Simulation summary

formula; space group; case; functional; remark; result; experiment
GdRh2; Fd-3m; -; B3LYP; -; cell volume per atom 18.4 Å³ per atom; -
Ag₂Lu; I4/mmm; using the r²SCAN-relaxed structure; RPA; -; cohesive energy per atom 3.46 eV atom⁻¹; -
AlB2-type scandium diboride; -; -; HSE06+D3; -; cell volume per atom 9.6 Å³ per atom; volume = 10.08 Å³/atom (diffraction)
tetragonal thallium indium diselenide; -; -; r²SCAN; -; "polycrystalline shear modulus G 14.0 GPa; isotropic modulus of elasticity E 36.1 GPa; Poisson's ratio of a randomly oriented polycrystal 0.285; C11 42.9 GPa; C12 16.9 GPa; C13 15.0 GPa"; C11 = 42.11 GPa (single crystal, ultrasonic pulse-echo overlap), C12 = 12.59 GPa (single crystal, ultrasonic pulse-echo overlap), C13 = 8.93 GPa (single crystal, ultrasonic pulse-echo overlap)
LuSi; Cmcm; -; r²SCAN; -; cohesive energy per atom 5.33 eV atom⁻¹; -
cadmium tetraphosphide (CdP₄); P2₁/c; -; HSE06+D3; -; heat of formation -0.12 eV atom⁻¹; -
malayaite (SnCaSiO₅); -; at the r2SCAN+D4 geometry; r²SCAN; of the electrons alone, at long wavelengths; "real part of the refractive index 1.79; birefringence δ 0.0478"; refractive index = 1.784 (malayaite, at 589 nm, single value given for biaxial mineral)
manganocolumbite (manganese niobate); -; -; PBE+U; -; cell volume per atom 12.2 Å³ per atom; volume = 11.73 Å³/atom (diffraction)